Cu3AsS4 (P-43m)
functional: r2SCAN
calculated bandgap: 0.00 eV
measured: Cu3AsS4 (Pmn21): band gap = 1.24 eV